First-principles data

crystal, symmetry, system, theory, remark, result, observed
rhombohedral TiSn3S8, R-3m, -, PBEsol, -, calculated maximum bandgap in the neighbourhood of the Fermi energy 0.434 eV; calculated energy gap between occupied and unoccupied states 0.434 eV, -
rhombohedral CdZnTe2, R3m, -, PBE, -, calculated energy gap 0.6 eV, -
orthorhombic HZO (HfZrO4), Cmmm, "(010) surface, 6.9 Å thick layer", PBE, -, avg. NN distance r_NN 2.005 angstrom; vertical distance between the film's topmost and bottommost nuclei 6.366 angstrom; minimum interatomic distance 1.933 angstrom, -
rhombohedral WMoS4, R3m, "S(W)^× center, pure-element reservoirs, 24-atom supercell", PBE, doubtful: it includes the strain energy of another functional's geometry, formation enthalpy 6.8 eV, -
RhCo, -, "slab model of the (100) surface, t_film ≈ 8 Å, surface ∥ parent {0001}_hex", AM05, -, work function 4.9 eV, -
(010)-oriented orthorhombic WMo surface, Cmmm, 9.0 Å thick layer, r2SCAN, doubtful, DOS within ~0.2 eV of E_F 0.855 states/eV per atom, -
3R-niobium disulfide, -, "2D sheet, 1-layer slab", rev-vdW-DF2, -, energy of cleavage 0.4 J m-2, -
tetragonal LiSbSe2, P4/nmm, -, MACE-MPA-0+D3(BJ) (machine-learned potential), without LO-TO splitting, ω_max(Γ) 247 cm⁻¹, -
(100)-oriented orthorhombic PdNiSi2 surface, Pmn21, 6.8 Å thick layer, PBEsol, -, surface energy 1.8 J m-2, -
(100)-oriented monoclinic AgIn surface, C2/m, 4.9 Å thick layer, vdW-DF-C09, -, work function 4.0 eV, -
Zr3Se2S4, -, sheet, PBEsol, -, VBM depth below vacuum 6.1 eV, -
(11-20)-oriented rhombohedral CdZnO2 surface, R3m, 6.9 Å thick layer, PBE, -, calculated energy gap 0.9 eV, -
MoReS4, Pm, "sheet, 2 layers", PBE+D3(BJ), -, work function 4.4 eV, -
Heusler VMn2Al, -, -, PBEsol, doubtful, a 5.742 angstrom; ρ_calc 6.590 g/cm3; avg. NN distance r_NN 2.486 angstrom; minimum interatomic distance 2.486 angstrom, a = 5.897 Å
tetragonal zinc orthotitanate, -, "Au(Zn) center (6-fold site), 1 out of 8", r2SCAN, -, total magnetization of the cell 0.999 μB; max. atomic spin moment m_s 0.499 μB, -
MgZn3O4, Cm, "(010) surface, 6.5 Å film", LDA, doubtful: it includes the strain energy of another functional's geometry, surface energy 1.5 J m-2, -
B2 NiMn, Pm-3m, "(110) surface, 4.1 Å film", PBE, -, work function 4.4 eV, -
trigonal SnPtSe4, P-3m1, "P(Se) center (next to 3 Pt), with 25% phosphorus", PBE, -, DOS within ~0.4 eV of E_F 0.313 states/eV per atom, -
orthorhombic Hf3TiO8, Immm, -, MACE-MPA-0 (machine-learned potential), -, mean atomic volume 12 Å^3/atom, -
orthorhombic aluminum oxyfluoride (AlOF), Pmmn, "2D sheet, 2-layer", PBE+D3(BJ), -, energy of cleavage 0.3 J m-2, -
niobium disilicide (NbSi2), -, "slab model of the (0001) surface, roughly 9 Å in thickness, outermost Nb sites occupied by Mo", PBEsol, -, work function 4.5 eV, -
rutile SnO2, P42/mnm, "(100) surface, 7.2 Å film", PBE, -, avg. NN distance r_NN 2.042 angstrom; vertical distance between the film's topmost and bottommost nuclei 6.958 angstrom; minimum interatomic distance 2.021 angstrom, -
(001)-oriented cubic MgAl surface, Fd-3m, 4.2 Å thick layer, PBEsol, doubtful, DOS within ~0.2 eV of E_F 0.706 states/eV per atom, -
orthorhombic Zr3CN2, Immm, -, SevenNet-0 (machine-learned potential), -, mean atomic volume 13 Å^3/atom, -